MACE-MPA-0 (machine-learned potential) predicts that MgCd₂CoO₄ (Cm, monoclinic) (-4.5% uniaxial strain along [001]) has an energy relative to the unstrained structure of 7.587 meV per atom and a uniaxial normal stress (compression negative) of -3.160 GPa.
When unstrained Zr (P63/mmc) is measured, the volume is 23.28 Å³/atom (diffraction). MACE-MPA-0 (machine-learned potential) gives alpha-Zr (P63/mmc) (+2% biaxial strain in the (10-10) plane) a V/N of 24 Å³ per atom.
MACE-MPA-0 (machine-learned potential) gives Zr₆HfGeO₁₆ (C2, monoclinic) (remark: without LO-TO splitting) a highest Γ-point phonon frequency of 722 cm⁻¹.
PBEsol predicts that RuCoSn₈ (I4̄c2, tetragonal) has an average DOS within approximately ±0.4 eV of the Fermi level of 0.410 states/eV per atom.
PBE+D3(BJ) predicts that VSn3S4Se4 (P-3m1) (-3% uniaxial strain along [1-100]) has a unit cell dimension a of 3.582 Å, a lattice parameter c of 23.48 Å, a theoretical density of 5.315 g/cm^3, an average nearest-neighbour interatomic distance of 2.557 Å, a distance from sulfur to the closest atom in its first coordination shell of 2.543 Å and a maximum first-shell S–neighbour separation r_max of 2.582 Å.
PBE gives GaAlO₃ (Cm, monoclinic) (-2% biaxial strain in the (100) plane) a V/N of 10 Å³ per atom.
PW91 predicts that MoSeTe (R3m, rhombohedral) (+4.5% shear strain between [1-100] and [0001]) has a reciprocal of the direction-averaged inverse hole effective mass of 1.030 m₀.
PBEsol gives Fe₂PtPdNi₄ (Amm2, orthorhombic) (-1.5% uniaxial strain along [001]) a magnetization M of 1.2 μB per atom.